Volume, by material and method

### Cu2C2N3H2Br2 (C2/c)
| source | value | notes |
|---|---|---|
| r2SCAN | 14.52 Å³/atom | calculated |
| lab | 14.21 Å³/atom | 90 K, diffraction |

### C7H3O2N2Cl (P-1)
| source | value | notes |
|---|---|---|
| rVV10 | 12.08 Å³/atom | calculated |
| r2SCAN+rVV10 | 11.95 Å³/atom | calculated |
| r2SCAN+D3(BJ) | 12.16 Å³/atom | calculated |
| PET-MAD-S 1.6+D3(BJ) (machine-learned potential) | 12.46 Å³/atom | calculated |
| HSE06+D3 | 12.67 Å³/atom | calculated |
| lab | 12.91 Å³/atom | 294 K, diffraction |

### sillenite-type Bi12SiO20
| source | value | notes |
|---|---|---|
| LDA | 14.91 Å³/atom | calculated |
| PBEsol | 15.48 Å³/atom | calculated |
| PBE | 16.46 Å³/atom | calculated |
| PBE0 | 15.9 Å³/atom | calculated |
| r2SCAN | 15.83 Å³/atom | calculated |
| lab | 15.63 Å³/atom | diffraction |

### Ag2ZnSiO4 (Pc)
| source | value | notes |
|---|---|---|
| PBE | 13.5 Å³/atom | calculated |
| r2SCAN | 12.98 Å³/atom | calculated |
| r2SCAN+rVV10 | 12.79 Å³/atom | calculated |
| PBEsol | 12.79 Å³/atom | calculated |
| SevenNet-0 (machine-learned potential) | 13.58 Å³/atom | calculated |
| lab | 12.98 Å³/atom | diffraction |

### Sb8Te9 (R-3m)
| source | value | notes |
|---|---|---|
| revPBE+D3(BJ) | 30.77 Å³/atom | calculated |
| r2SCAN+rVV10 | 32.54 Å³/atom | calculated |
| r2SCAN | 33.82 Å³/atom | calculated |
| PBE+D3(BJ) | 31.27 Å³/atom | calculated |
| LDA | 31.2 Å³/atom | calculated |
| lab | 31.85 Å³/atom | 293 K, diffraction |

### LiCuP3O9 (P-1)
| source | value | notes |
|---|---|---|
| r2SCAN+U | 12.04 Å³/atom | calculated |
| r2SCAN | 12.05 Å³/atom | calculated |
| lab | 11.98 Å³/atom | diffraction |

### C6H2ClN3O6 (P21/c)
| source | value | notes |
|---|---|---|
| r2SCAN+rVV10 | 11.77 Å³/atom | calculated |
| lab | 12.88 Å³/atom | diffraction |

### δ-Cd(IO3)2
| source | value | notes |
|---|---|---|
| PBE+D3(BJ) | 15.77 Å³/atom | calculated |
| r2SCAN+rVV10 | 15.47 Å³/atom | calculated |
| SevenNet-0+D3(BJ) (machine-learned potential) | 15.48 Å³/atom | calculated |
| r2SCAN+D4 | 15.63 Å³/atom | calculated |
| lab | 15.86 Å³/atom | diffraction |

### Nd2Zn5Pb (Cmcm)
| source | value | notes |
|---|---|---|
| r2SCAN | 20.92 Å³/atom | calculated |
| lab | 21.12 Å³/atom | 200 K, diffraction |

### EuNi5 (P6/mmm)
| source | value | notes |
|---|---|---|
| PET-OMat-S (machine-learned potential) | 13.97 Å³/atom | calculated |
| PBEsol | 13.33 Å³/atom | calculated |
| r2SCAN | 13.67 Å³/atom | calculated |
| PBE | 14.07 Å³/atom | calculated |
| lab | 13.71 Å³/atom | diffraction |

### KCa(NH2)3 (P21/c)
| source | value | notes |
|---|---|---|
| r2SCAN | 10.99 Å³/atom | calculated |
| lab | 11.40 Å³/atom | diffraction |

### C2H7CuNO6P2 (P21/c)
| source | value | notes |
|---|---|---|
| r2SCAN+rVV10 | 9.21 Å³/atom | calculated |
| lab | 9.50 Å³/atom | diffraction |

### IrF3 (R-3c)
| source | value | notes |
|---|---|---|
| PBEsol | 12.1 Å³/atom | calculated |
| r2SCAN | 12.09 Å³/atom | calculated |
| LDA | 11.13 Å³/atom | calculated |
| PBE | 12.85 Å³/atom | calculated |
| HSE06 | 12.44 Å³/atom | calculated |
| lab | 12.13 Å³/atom | diffraction |

### CoC4N2H4Cl2 (Cmmm)
| source | value | notes |
|---|---|---|
| rVV10 | 11.04 Å³/atom | calculated |
| r2SCAN | 11.8 Å³/atom | calculated |
| r2SCAN+rVV10 | 11.26 Å³/atom | calculated |
| lab | 11.60 Å³/atom | 180 K, diffraction |

### C8H16Au2N8Zn (C2/m)
| source | value | notes |
|---|---|---|
| r2SCAN+rVV10 | 10.21 Å³/atom | calculated |
| lab | 11.16 Å³/atom | 293 K, diffraction |

### Pr2Ni2Cd (P4/mbm)
| source | value | notes |
|---|---|---|
| PBE | 22.06 Å³/atom | calculated |
| r2SCAN | 21.83 Å³/atom | calculated |
| lab | 21.60 Å³/atom | diffraction |